When Zr4S4Se3Te (P3m1) is calculated with r2SCAN+D3(BJ), the V/N is 24.7 Å³/atom. We ran DFT (PBEsol) on ordered ZnSi₀.₅Ge₀.₅PSb (P1, No. 1) ((2+2) SL) and found that its V/N is 23.0 Å³/atom. We ran SevenNet-0 (machine-learned potential) on BaCu₃Si (P4/nmm, No. 129) and found that its V/N is 19.4 Å³/atom. We ran DFT (PBEsol) on La₂AuZnGe₂ (P6̄m2, No. 187) and found that its V/N is 23.0 Å³/atom. When SbRh₃ (Pm3̄m, No. 221) is calculated with SevenNet-0 (machine-learned potential), the V/N is 15.6 Å³/atom. When Hf₄Ga₂BC (R3m, No. 160) ((1+1) SL) is calculated with DFT (PBEsol), the V/N is 16.5 Å³/atom. We ran BEEF-vdW on ZrSeTe (P3̄m1, No. 164) and found that its V/N is 30.3 Å³/atom. When ordered CuCNSe₀.₅S₀.₅ (P3m1, No. 156) ((2+2) SL) is calculated with DFT (r2SCAN), the V/N is 18.3 Å³/atom. When fluorite-type PtAl2 (Fm-3m) is calculated with MACE-MPA-0 (machine-learned potential), the V/N is 17.4 Å³/atom. In experiments on it, the volume is 17.20 Å³/atom (diffraction). When RbKAuP (Ama2, No. 40) is calculated with PET-OMat-S (machine-learned potential), the V/N is 31.3 Å³/atom. We ran SevenNet-l3i5 (machine-learned potential) on NaSmTe₂ (R3̄m, No. 166) and found that its V/N is 33.1 Å³/atom. When VPt (P4/mmm) is calculated with DFT (r2SCAN), the V/N is 14.0 Å³/atom. In experiments on it, the volume is 14.08 Å³/atom (diffraction). When ordered Hf₀.₂₅Ti₀.₂₅Zr₀.₅S₀.₅Se₁.₅ (Pm, No. 6) ((1+1) SL) is calculated with SevenNet-0+D3(BJ) (machine-learned potential), the V/N is 22.7 Å³/atom. We ran rev-vdW-DF2 on NbMoSe₄ (R3m, No. 160) ((1+1) SL) and found that its V/N is 20.9 Å³/atom. We ran DFT (PBEsol) on SrPt₂GeSi (P4/nmm, No. 129) and found that its V/N is 18.7 Å³/atom. When ordered RbIn₀.₅Ga₀.₅AsH (P3m1, No. 156) ((1+1) SL) is calculated with PET-OMAD-S (machine-learned potential), the V/N is 24.2 Å³/atom.